DFT results

We ran r2SCAN+U on chromium titanium vanadium oxide (CrTi$_2$V$_2$O$_8$) (P1, triclinic) and found that its atomic volume is 10.3 Å3/atom.

When Zr$_3$B$_2$N$_2$ (P$\bar{6}$m2, hexagonal) is calculated with r²SCAN, the atomic volume is 11.3 Å3/atom.

Experimentally, LaInO3 (Pnma) has a volume of 13.97 Å³/atom (295 K, diffraction). We ran HSE on lanthanum indium oxide (LaInO$_3$) (P6$_3$cm, hexagonal) and found that its atomic volume is 15.6 Å3/atom.

We ran r2SCAN+D4 on NbSI$_2$ (P1, triclinic) and found that its atomic volume is 31.7 Å3/atom.

We ran r²SCAN on ZnGaTiN3 (P21) and found that its atomic volume is 11.8 Å3/atom.

When intermetallic Os$_2$TaIn (Fm$\bar{3}$m, cubic) is calculated with r2SCAN+rVV10, the atomic volume is 16.0 Å3/atom.

When thallium barium telluride (Tl$_4$BaTe$_3$) (I4/mcm, tetragonal) is calculated with r2SCAN+rVV10, the atomic volume is 34.8 Å3/atom.

When SbIF2 (Pca21) is calculated with r2SCAN+D4, the atomic volume is 24.8 Å3/atom.